Crystal; Symmetry; System; Method; Remark; Result; measured
Sc5TiZn6; Immm; -; GGA-PBEsol; without LO-TO splitting; top optical phonon 246 cm⁻¹; -
Al6Se5S; P3m1; at 1 GPa; r2SCAN+D3(BJ); -; mean electron mass 0.45 electron masses; -
paramelaconite (Cu4O3); -; under uniaxial strain of +0.75% in the [100] direction; r²SCAN; -; volume 11.9 Å³ per atom; unstrained Cu4O3 (I41/amd): volume = 12.09 Å³/atom (diffraction)
CrMoC2 (chromium molybdenum carbide); P-6m2; -; r²SCAN; -; volume 9.3 Å³ per atom; -
C8H7BrO2; P-1; +1% biaxial strain in the (001) plane; r2SCAN+D3(BJ); -; "energy relative to the unstrained cell 0.110 meV/atom; mean in-plane stress, positive in tension 0.150 GPa"; -
PbSnTe2 (lead tin telluride); P1; -; HSE; doubtful: it includes the strain energy of another functional's geometry; energy of formation -0.33 eV per atom; -
Si5C2Ge3; R3m; shear strain of +4.5% between the [11-20] and [1-100] directions; r²SCAN; -; "density of states within about 0.2 eV of the Fermi level 0.118 states/eV per atom; energy relative to the unstrained cell 5.614 meV/atom; shear stress 2.617 GPa"; -
Ni2AgSn2; P3m1; -; r²SCAN; -; density of states within about 0.2 eV of the Fermi level 0.337 states/eV per atom; -
YbAsO4; I41/amd; -3% uniaxial strain along [001]; GGA-PBEsol; -; mean electron mass 0.41 electron masses; -
intermetallic SrCaPb; Pnma; shear strain of +3.6% between the [010] and [001] directions; GGA-PBEsol; doubtful: the gap is so narrow that the bands may be inverted; hole mass (harmonic mean over directions) 0.204 m_e; -
Ba2Cu6In; P-3m1; on the lattice of Ba2Ag6In; r²SCAN; -; "mean distance to the nearest neighbour 2.803 Å; mean distance from the Cu site to its 5 nearest neighbours 2.721 Å"; -
intermetallic Ca3ScAu4; P4/mmm; ε_biax = -3% in the (001) plane; vdW-DF-cx; -; density of states within about 0.2 eV of the Fermi level 0.697 states/eV per atom; -